Computed values

the Sr-Ni-Pd-Sn compound Sr2Ni3Pd3Sn (P1) was studied in PBEsol, where its formation energy equals -0.3 eV/atom.

Within HSE06, barium palladium phosphide (BaPd8P2) (C2/m) is found to have a density of states within about 0.4 eV of the Fermi level of 0.307 states/eV per atom.

A neutral C vacancy (site 3 of 3) in Ti3Ta2Al2C3 (R3m) (40-atom cell, from the pure elements) was studied in PET-MAD-S 1.6 (machine-learned potential), where its formation energy equals 3.3 eV.

A Nb dopant on a W site in a sheet of tungsten difluoride dioxide (WO2F2) (25% Nb-doped) was studied in LDA, where its work function equals 9.0 eV.

Within r2SCAN+SOC, ordered Ta0.5Nb0.5W2(10-10) (P-3m1) (film 11.7 angstroms in thickness) (remark: doubtful: it includes the strain energy of another functional's geometry) is found to have a surface energy of 3.6 J/m2.

A Cl dopant on a P site in NaCl-type indium phosphide (1-in-16 replacement) was studied in HSE06, where its density of states within about 0.4 eV of the Fermi level equals 0.294 states/eV per atom.

Within HISS, a Br dopant on an I site (site 2 of 2) in a sheet of Bi2SSeI2 (1-in-12 replacement) (remark: doubtful) is found to have an ionization energy of 6.9 eV.

In the lab, ZrGeO4 (I41/a) shows a volume of 10.41 Å³/atom (diffraction). Within PBEsol, zirconium germanate (ZrGeO4) (P2_1/c) is found to have a volume of 11 Å³/atom.

Within mBEEF, a neutral missing Al atom (site 1 of 2) in Ir-Co-Ni-Al compound IrCoNi2Al4 (I4mm) (supercell of 32 atoms) is found to have a density of states within about 0.4 eV of the Fermi level of 0.462 states/eV per atom.

Within HSEsol, a (100) film of BaPd2Sb2 (about 7 Å thick, with Cu for the outermost Pd) is found to have a work function of 3.9 eV.

Within r2SCAN, ordered Ta0.5Nb0.5W0.5Mo0.5(110) (P4mm) (film 11.3 angstroms in thickness) is found to have a work function of 4.6 eV.

A neutral missing Ge atom in Sr3Ga3Ge2TaO14 (P321) (46-atom cell, μi = μi(pure element)) was studied in r2SCAN+D3(BJ)-ATM, where its formation energy equals 11.3 eV.

Within HSE06+D3, a free-standing 2D crystal of hafnium triselenide (HfSe3) (P2_1/m) (N = 2 layers) is found to have an ionization energy of 5.8 eV.

Within r2SCAN, neutral interstitial C in Nb4Ta4CN3 (P3m1) (supercell of 48 atoms) is found to have a density of states within about 0.4 eV of the Fermi level of 0.418 states/eV per atom.

Within SevenNet-0+D3(BJ) (machine-learned potential), Cd2OSe (I-42d) is found to have a volume of 22 Å³/atom.

Within HSE06, a Sb dopant on a Cd site in ordered Cd0.2Zn0.8Se0.2Te0.8 (Cm) (1-in-5 replacement) is found to have a calculated gap between filled and empty levels of 0.961 eV, a net spin moment of the cell of 1 μB and a largest spin moment on one atom of 0.341 μB.

Within HSE06, the (10-10) surface of Ti3N (R-3c) (5.9 Å film) is found to have a density of states within about 0.2 eV of the Fermi level of 0.666 states/eV per atom.

A Sn dopant on a Sb site (site 4 of 4) in In7As3Sb4 (R3m) (8.33% Sn-doped) was studied in PBEsol (remark: doubtful), where its net spin moment of the cell equals 0.000 μB and its largest spin moment on one atom equals 0.000 μB.

Neutral interstitial Hf in hafnium gallium antimonide (Hf5Ga2Sb) (Fmmm) (32-atom cell, μi = μi(pure element)) was studied in r2SCAN+SOC (remark: doubtful: it includes the strain energy of another functional's geometry), where its formation energy equals 4.0 eV.

The (110) surface of Ti-Fe-Rh compound Ti4FeRh (P4/mmm) (film 6.4 angstroms in thickness) was studied in r2SCAN, where its density of states within about 0.2 eV of the Fermi level equals 1.099 states/eV per atom.

A Zr dopant on a Zn site in pyrite-type zinc peroxide (1-in-16 replacement) was studied in r2SCAN, where its lattice constant a equals 4.903 Å, its mean distance from the doped site to its 6 nearest neighbours equals 2.110 Å and its change in volume per atom equals 1.903 %.

Within BEEF-vdW, the Au-Cu-Sn compound AuCu6Sn5 (P-6m2) is found to have a density of states within about 0.4 eV of the Fermi level of 0.371 states/eV per atom.

Within PBEsol, a neutral missing Sb atom in magnesium tin antimonide (Mg4SnSb) (P4/mmm) (supercell of 48 atoms) (remark: doubtful) is found to have a density of states within about 0.4 eV of the Fermi level of 0.347 states/eV per atom.

silver copper sulfide (AgCuS6) (C2/m) was studied in LDA (remark: doubtful: it includes the strain energy of another functional's geometry), where its formation energy equals -0.1 eV/atom.

A Cd dopant on a Ni site in L12 FeNi3 (Pm-3m) (1-in-24 replacement) was studied in PBEsol, where its substitution energy equals 1.4 eV.

The (11-20) surface of NiAs-type ScTe (P63/mmc) (18.2 Å film) was studied in HSE06, where its work function equals 3.3 eV.

A neutral missing Zr atom (5-fold site) in zirconium titanium nickel silicide (Zr2Ti5NiSi8) (Pm) (32-atom cell, μi = μi(pure element)) was studied in HSE06 (remark: doubtful: it includes the strain energy of another functional's geometry), where its formation energy equals 3.8 eV.

Measurements on SrBiO3 (P21/c) find a volume of 15.38 Å³/atom (diffraction). Within MACE-MPA-0 (machine-learned potential), SrBiO3 (R-3) is found to have a volume of 16 Å³/atom.

A substitutional Mg dopant in face-centered cubic gold (1-in-27 replacement) was studied in r2SCAN, where its lattice constant a equals 4.122 Å, its mean distance from the doped site to its 12 nearest neighbours equals 2.885 Å and its change in volume per atom equals -0.090 %.

The (100) surface of Ta10W (C2/m) (5.8 Å film) was studied in PET-MAD-S 1.6 (machine-learned potential), where its surface energy equals 3.0 J/m2.

L12 Rh3Sc(311) (film 5.8 angstroms in thickness) was studied in HISS, where its work function equals 3.9 eV.

A neutral interstitial C atom in lanthanum zinc oxide (La3ZnO) (Imma) (supercell of 30 atoms) was studied in TM (remark: doubtful: the cell, or its vacuum, may be too small for this result), where its density of states within about 0.4 eV of the Fermi level equals 0.728 states/eV per atom.